HSE06 predicts that cubic AgS₂ [Pa-3, #205] has a formation enthalpy of 0.04 eV per atom.

r2SCAN gives tetragonal CaGa₂Te₄ [I422, #97] (temperature: 300) a r2SCAN Boltzmann-transport lattice thermal conductivity κ_l along the best-conducting direction at 300 K of 1.94 W m⁻¹ K⁻¹, a r2SCAN-BTE orientationally averaged lattice thermal conductivity at 300 K in the isotopically pure limit of 1.09 W m⁻¹ K⁻¹, a 4-phonon to total scattering rate ratio for heat-carrying modes (phonon BTE, r2SCAN, 300 K) of 15.5 %, a Λ_50 at 300 K (phonon BTE, r2SCAN) of 9.8 nm, a lattice thermal conductivity κ_a at 300 K from r2SCAN BTE calculations of 0.63 W m⁻¹ K⁻¹ and a phonon thermal conductivity along b at 300 K from r²SCAN Boltzmann transport calculations of 0.63 W m⁻¹ K⁻¹.

the Boltzmann equation for a metal (on r²SCAN's electron-phonon coupling, with PBEsol's spin-orbit correction) gives LaTh3N4 [Cmmm] an electron MFP at 300 K (r²SCAN, incl. SOC correction if any) of 5.4 nm, a phonon-limited electrical resistivity at 300 K (r2SCAN, including any spin-orbit correction) of 27.38 μΩ·cm, a r2SCAN resistivity of a square wire of width 8 nm at 300 K, including any spin-orbit correction of 39.5 μΩ·cm, a τ_Drude(300 K) of 7.5 fs, a resistivity anisotropy ρ_max/ρ_min (r2SCAN, with any spin-orbit correction) of 1.12 and a phonon-limited resistivity at 300 K along the most conductive direction (r2SCAN, with any spin-orbit correction) of 25.96 μΩ·cm.

r²SCAN+rVV10 gives orthorhombic NiGeSb [Pbca, #61] a ratio of the second-largest to the largest principal plasma energy of 0.95, a solar absorptance of a flat surface of 39 %, a visible light transmittance of a film 10 nm thick of 10 %, a LSPR quality factor −ε′/ε″ (λ = 633 nm) of 0.00, a spectral reflectance at 633 nm of 62 % and a reflectivity difference ΔR between polarisations at λ = 633 nm of 5 points.

Boltzmann equation in the hybrid HSE06, with Sr's mass set to 23 predicts that langasite-type strontium niobium gallium silicate (temperature: 300, mass of: Sr, mass: 23.0) has an average κ_L at 300 K (HSE06 BTE, one element's mass modified) of 2.02 W m⁻¹ K⁻¹, a phonon thermal conductivity κ_ph in the best heat-conducting direction at 300 K from HSE06 Boltzmann transport, with the mass of one atomic species altered of 2.40 W m⁻¹ K⁻¹, a lattice thermal conductivity along the least conductive direction at 300 K (BTE, HSE06, atomic mass of one element changed) of 1.83 W m⁻¹ K⁻¹, a phonon thermal conductivity anisotropy (highest/lowest direction) at 300 K from the Boltzmann equation in HSE06, with mass substitution on one element of 1.31, a mean lattice thermal conductivity κ_l at 300 K from HSE06 Boltzmann transport, with all elements monoisotopic and one assigned a different mass of 2.03 W m⁻¹ K⁻¹ and a mean relative phonon linewidth at 300 K (BTE, HSE06, one element's mass changed) of 3.04 %.

r2SCAN predicts that Ca2Ga2O5 [Pbca] has a compression modulus of 86 GPa.

r²SCAN+rVV10 predicts that triclinic Cu₂ZnSiTeS₃ [P1, #1] has a mean refractive index change per unit pressure of 2.45 10⁻³ per GPa, a highest photoelastic stress coefficient of 33.1 per TPa, a largest longitudinal-mode acousto-optic figure of merit of 8.63 10⁻¹⁵ s³/kg and a maximum Brillouin figure of merit n⁷p²/(ρv) of 468.9 10⁻⁹ m² s/kg.

As measured, Ba2YGaTe5 (Cmc21) has a band gap of 1.08 eV (powder, diffuse reflectance). HSE06 gives orthorhombic Ba₂YGaTe₅ [Cmc2₁, #36] a computed energy gap of 1.08 eV.

r2SCAN predicts that tetragonal Hf₅BN₄ [I4/m, #87] has a superconducting gap variation over the Fermi surface (r2SCAN) of 48 %, a ξ_0 (clean limit, r2SCAN) of 374 nm, a defect-free London length λ_L with the r2SCAN functional of 39 nm, a λ⟨ω²⟩ (r2SCAN) of 949 meV², a logarithmic moment ω_log of the Eliashberg spectral function at the r2SCAN level of 29.2 meV and a J_d (clean limit) of 17.7 MA/cm².

PBEsol+U, on the structure from r²SCAN predicts that rhombohedral Cd₂InMo₃Se₈ [R-3m, #166] has an electronic dielectric constant of 9.30.

r²SCAN, with a core hole predicts that rhombohedral Sc₃C₂ [R-3m, #166] (element: Sc) has a mean Sc 2p3/2 BE (with core hole) of 398.10 eV and a span of 2p3/2 XPS binding energies over all scandium sites of 0.07 eV.

PBEsol predicts that trigonal Fe₂Co₃Ga [P-3m1, #164] has a mass density of 8.90 g/cc, an E_compound − E_competing phases of 1 meV atom⁻¹ and a total density of states (TDOS) at E_F of 0.35 per eV per atom.

r²SCAN+U predicts that triclinic MnIn₂F₆ [P-1, #2] has a compression modulus of 60 GPa.

r²SCAN+DMFT at 600 K with a fixed double counting gives rhombohedral Hf₃Co₈Cu [R3m, #160] a relative change in ρ at one-tenth of the assumed scattering rate of 66 %.

Meep, on r²SCAN predicts that Sc3TaN4 [Cmmm] has an extinction ratio of the wire-grid polariser at a wavelength of 365 nm of 8.1 dB and a WGP transmittance at 365 nm of 77 %.

HSE06 gives tetragonal Ga₂GeS [I-42d, #122] a smallest HSE06 direct gap between the first and second conduction bands near the band edge (up to 5 eV) of 0.59 eV.

r²SCAN+rVV10 predicts that perovskite holmium scandium oxide has a mass density of 7.14 g/cc and an E_compound − E_competing phases of 7 meV atom⁻¹.

isotropic Eliashberg theory in r²SCAN gives ErNi6Si4 [P-6m2] an isotropic Eliashberg T_c of 0.0 K.

r2SCAN predicts that the tetragonal CuCd₂GaTe₄(102) surface [I-42m, #121] has an E_surf of 0.31 J/m^2.

PBEsol gives trigonal Ca₄Bi₂O₉ [P-3c1, #165] (temperature: 300, grain: 20) a phonon thermal conductivity κ_ph in the best heat-conducting direction at 300 K (Boltzmann transport, PBEsol functional) of 5.69 W m⁻¹ K⁻¹, an average κ_L at 300 K without isotope scattering (PBEsol, phonon BTE) of 5.47 W m⁻¹ K⁻¹, a proportion of heat-carrying phonon scattering caused by 4-phonon interactions at 300 K (Peierls-Boltzmann equation, DFT-PBEsol) of 3.6 %, a phonon mean free path at 50% cumulative lattice thermal conductivity at 300 K (BTE, PBEsol) of 68.9 nm, a κ_lat (a axis, 300 K, PBEsol BTE) of 5.69 W m⁻¹ K⁻¹ and a lattice thermal conductivity along the b axis at 300 K from the Boltzmann transport equation with PBEsol of 5.69 W m⁻¹ K⁻¹.

MPB, on r²SCAN with the gap of HSE06 predicts that orthorhombic BaCaGe [Pnma, #62] has a minimum wavelength for anomalous GVD in a waveguide of 2199 nm.

Boltzmann equation in r²SCAN+U gives cubic nickel orthogermanate (Ni₂GeO₄) [Fd-3m, #227] (remark: without scattering by spins) a ratio of maximum to minimum directional lattice thermal conductivity at 300 K from the Boltzmann transport equation with r2SCAN+U of 1.00, a lowest directional κ_L at 300 K (r²SCAN+U) of 37.2 W m⁻¹ K⁻¹ and a Tr(κ_ph)/3 at 300 K from the phonon Boltzmann equation at the r2SCAN+U level of 37.18 W m⁻¹ K⁻¹.

Measurements on MoP (P-6m2) find a volume of 14.35 Å³/atom (diffraction). r2SCAN gives WC-type molybdenum monophosphide a volume of 14.5 A^3/atom.

PBEsol predicts that monoclinic HfTi₄N [C2/c, #15] has a net spin moment of 0.00 μB/atom.

phonons alone in r²SCAN, at 300 K predicts that orthorhombic Sc₂ZrN₃ [Immm, #71] has an electron MFP at 300 K from r²SCAN of 12.9 nm.

Meep, on r²SCAN gives α2-trititanium aluminide an extinction ratio of the wire-grid polariser at a wavelength of 248 nm of 22.5 dB and a WGP transmittance at 248 nm of 44 %.

anisotropic Eliashberg theory in r²SCAN predicts that monoclinic Mg₂Cd₅In₅ [C2/m, #12] has a T_c (anisotropic Eliashberg, r2SCAN) of 2.1 K.

r2SCAN predicts that monoclinic CaMgGe₂O₆ [C2/c, #15] has a modulus of elasticity in shear of 59 GPa and a Young's modulus (Y) of 148 GPa.

r2SCAN gives MgHg3S4 [I-42m] a mass density of 6.23 g/cc, an E_compound − E_competing phases of 38 meV atom⁻¹ and a cohesive energy of 2.43 eV per atom.

r2SCAN predicts that the (10-3) surface of Sc6Ni2N [P21/c] (no spin) has a work function of 3.44 eV.

r2SCAN gives rhombohedral actinium sesquisulfide (Ac₂S₃) [R-3c, #167] a net spin moment of 0.00 μB/atom.

r²SCAN+rVV10, from the optical spectrum predicts that Mo2Co3Si [P63/mmc] has a ħω_p (Drude) of 2.97 eV.